| Formula | Symmetry | System | Method | Result | measured |
|---|---|---|---|---|---|
| In<sub>2</sub>TlHg<sub>3</sub>Y<sub>3</sub>Mg<sub>3</sub> | #44 | applied [010]–[001] shear of +0.75% | DFT-r2SCAN | average DOS within approximately ±0.4 eV of the Fermi level 0.307 states/eV per atom; strain energy 0.084 meV atom⁻¹; shear component of the stress tensor 0.160 GPa | - |
| InAgSb | #107 | - | HSE03 | average DOS within approximately ±0.2 eV of the Fermi level 0.383 states/eV per atom; average electron speed at the Fermi level 9.777 10⁵ m/s | - |
| GaTi<sub>3</sub> | #63 | - | PET-OMat-S (machine-learned potential) | volume 16 A^3/atom | GaTi3 (P63/mmc): volume = 16.54 Å³/atom (diffraction) |
| LiMgRbTe<sub>2</sub> | #119 | - | PET-MAD-S 1.6 (machine-learned potential) | formation energy per atom -1.3 eV atom⁻¹ | - |